Simulation summary

DFT (r2SCAN) run on cubic Hf₆PtSn [Pm3̄], Cu on the Pt site, substituted fraction x = 1/4 finished: unit cell dimension a = 5.473 angstrom, average of the 12 shortest interatomic distances from the doping site = 3.066 angstrom, per-atom volume change ΔV/V_0 = 0.067 %
DFT (PBEsol) run on hexagonal GdCd₂ [P6/mmm] finished: unit cell dimension a = 4.919 angstrom, lattice parameter c = 3.373 angstrom, density ρ = 8.975 g/cm^3, average nearest-neighbor distance ⟨d_NN⟩ = 2.994 angstrom, minimum nearest-neighbour distance = 2.840 angstrom; vs experiment: a = 4.941, c = 3.466 Å (powder X-ray diffraction)
DFT (PBEsol) run on orthorhombic Fe₂CoAl [Pmmm], Zn on the Al site, substituted fraction x = 1/8 finished: unit cell dimension a = 2.815 angstrom, b lattice parameter = 3.937 angstrom, lattice parameter c = 4.004 angstrom, average of the 8 shortest interatomic distances from the doping site = 2.437 angstrom, per-atom volume change ΔV/V_0 = 0.116 %
DFT (r2SCAN) run on Ba2Nb5O9 [P4/mmm], Cs substituting for Ba, 1 in 4 finished: unit cell dimension a = 4.175 angstrom, lattice parameter c = 12.34 angstrom, average of the 12 shortest interatomic distances from the doping site = 2.973 angstrom, per-atom volume change ΔV/V_0 = 0.540 %
DFT (r2SCAN) run on ScHfPd6 [P4/mmm], Cd substituting for Pd (next to 4 Hf and 8 Pd), 1 in 24 finished: unit cell dimension a = 4.017 angstrom, lattice parameter c = 7.862 angstrom, average of the 12 shortest interatomic distances from the doping site = 2.842 angstrom, per-atom volume change ΔV/V_0 = 0.909 %
hybrid DFT (HSE06) run on half-Heusler TiNiGe finished: unit cell dimension a = 5.604 angstrom, density ρ = 6.763 g/cm^3, average nearest-neighbor distance ⟨d_NN⟩ = 2.427 angstrom, mean Ni–neighbor distance (8 nearest neighbors) = 2.427 angstrom; vs experiment: TiNiGe (NiTiSi type, Pnma): density 7.11 g/cm³ (293 K, X-ray density, X-ray diffraction)
DFT (r2SCAN) run on orthorhombic NaAgF₄ [Fmmm], Ca on the Na site, substituted fraction x = 1/4 finished: unit cell dimension a = 7.766 angstrom, b lattice parameter = 7.771 angstrom, lattice parameter c = 10.51 angstrom, average of the 8 shortest interatomic distances from the doping site = 2.338 angstrom, per-atom volume change ΔV/V_0 = 1.480 %
DFT (r2SCAN) run on orthorhombic NiCu₃O₆ [Cmmm], N on the O site (4-fold site), substituted fraction x = 1/18 (remark: doubtful) finished: unit cell dimension a = 6.763 angstrom, b lattice parameter = 9.543 angstrom, lattice parameter c = 2.952 angstrom, average of the 2 shortest interatomic distances from the doping site = 1.909 angstrom, per-atom volume change ΔV/V_0 = -2.276 %